Calculations on Ca2CrGaO5 [Ima2] with PBE+U yield a lattice constant a of 14.51 Å, a lattice constant b of 5.704 Å and a lattice constant c of 5.454 Å.

Calculations on SnGeO<sub>2</sub> [Cm, #8] with SevenNet-l3i5 (machine-learned potential) (remark: doubtful: it includes the strain energy of another functional's geometry) yield a formation energy of -1.06 eV/atom.

Calculations on CuMnO<sub>2</sub> [P-1, #2] (P = 10 GPa) with LDA+U yield an electron effective mass of 0.94 m_e.

With LDA, we obtain for TiSi<sub>2</sub>C<sub>3</sub> [P3m1, #156] an electron effective mass of 0.93 m_e.

With GGA-PBEsol, we obtain for tiemannite (HgSe) (+1.5% (001) biaxial strain) a volume of 29.2 Å³/atom. In experiments on unstrained HgSe (F-43m), the volume is 28.07 Å³/atom (diffraction).

With PBEsol+SOC, we obtain for hcp Zn [P63/mmc] a density of states within about 0.2 eV of the Fermi level of 0.184 states/eV per atom and a mean Fermi velocity of 14.52 10⁵ m/s.

With GGA-PBE, we obtain for MgCuZn<sub>4</sub>O<sub>6</sub> [P3m1, #156] (+3% (0001) biaxial strain, out-of-plane dimension fixed) (remark: doubtful) a magnetic moment of 0.05 μB/atom.

With GGA-PBE, we obtain for Sn3Ge3N8 [R-3m] a bulk modulus of 177 GPa.